When wurtzite aluminum arsenide is calculated with HSE, the calculated band-gap energy is 2.45 eV. When AlAs (F-43m) is measured, the band gap is 2.16 eV.